Within r²SCAN, the (010) facet of Ti₃MoGa₂ in Cmmm is found to have a workfunction of 4.34 eV. The (111) facet of B33 HfNi (non-spin-polarized) was studied in r²SCAN, where its workfunction equals 4.06 eV. Within r²SCAN, the (105) surface of Ca2Ni6P5 in I4/mmm (no spin) is found to have a workfunction of 4.14 eV. Within r²SCAN, the (112) surface of Nd3Pt8Ga3 in C2/m is found to have a workfunction of 4.13 eV. The (010) facet of TlCu₂Se₂S in Cmc2₁ was studied in r²SCAN, where its workfunction equals 5.46 eV. Within r²SCAN, the (110) facet of NiPt₈ in I4/mmm is found to have a workfunction of 5.62 eV. Within r²SCAN, the (110) surface of BaScO3 in Pm-3m is found to have a workfunction of 5.69 eV. The (011) surface of Hf3MnN in Cmcm was studied in r²SCAN, where its workfunction equals 3.81 eV. Within r²SCAN, the (101̄2) facet of TaAu₂ in P6/mmm is found to have a workfunction of 4.64 eV. Within r²SCAN, the (130) surface of NdRhIn2 in Cmcm is found to have a workfunction of 3.85 eV. The (001) facet of SmFe₂Al in Pmma was studied in r²SCAN, where its workfunction equals 3.37 eV. Within r²SCAN, the (111) facet of Ta₄NiGa in P4/mcc (non-spin-polarized) is found to have a workfunction of 4.08 eV. When Zr (P63/mmc) is measured, the work function is 4.05 eV (photoelectric measurement). The (30-31) surface of omega-Zr in P6/mmm was studied in r²SCAN, where its workfunction equals 3.24 eV. The (301) surface of TiTa8 in I4/mmm was studied in r²SCAN, where its workfunction equals 4.77 eV. In experiments on Ti5Si3 (P63/mcm), the work function is 3.71 eV. Within r²SCAN, the (0001) facet of Ti₅Si₃ in P6₃/mcm is found to have a workfunction of 3.18 eV. Within r²SCAN, the (110) facet of Fe₈Co in I4/mmm is found to have a workfunction of 4.87 eV.